crystal  symmetry  case  theory  remark  result  expt.
orthorhombic Rh2PtCu3  Amm2  strained +6.75% in shear between [100] and [010]  PBEsol  -  density of states within about 0.2 eV of the Fermi level 1.145 states/eV per atom; energy relative to the unstrained cell 19.55 meV/atom; shear stress 7.351 GPa  -
orthorhombic Mg2CuAl  Amm2  -  PBEsol  -  lowest optical phonon at the zone centre (negative if imaginary) 111.4 cm⁻¹  -
tetragonal Ga2Se2Te  I4_1md  -  AM05  -  volume 29.0 Å³/atom  volume 28.26 Å³/atom (diffraction)
rhombohedral KMg4Sb3  R-3m  (0001) in-plane biaxial strain of +1%  MACE-MPA-0+D3(BJ) (machine-learned potential)  -  energy relative to the unstrained cell 1.323 meV/atom; mean in-plane stress, positive in tension 0.719 GPa  -
tetragonal VRh2Pd  P4/mmm  -  PBEsol+SOC  doubtful: it includes the strain energy of another functional's geometry  energy of formation -0.29 eV/atom  -
tetragonal Hf2MoIn  P4/mmm  -  r²SCAN-L  -  volume 20.0 Å³/atom  -
tetragonal Al2SnTe  I-42d  -  PBEsol  doubtful  mean electron mass 0.17 m_e  -
orthorhombic In3Al2P4Sb  Imm2  -0.8% uniaxial deformation along [100]  HSE06  -  volume 25.0 Å³/atom  -
monoclinic Ag2PbBr4  C2/m  -  RS-DDH  -  calculated band gap 4.07 eV  -
orthorhombic In2S2Te  Immm  -  PBEsol  -  energy of formation -0.38 eV/atom  -
tetragonal FeCu2Ga4  I4/mmm  (100) in-plane biaxial strain of -3%  PBEsol  -  volume 13.2 Å³/atom  -
Hg2Mg2Se3Te  P-4m2  -  PBEsol  -  calculated band gap 0.20 eV  -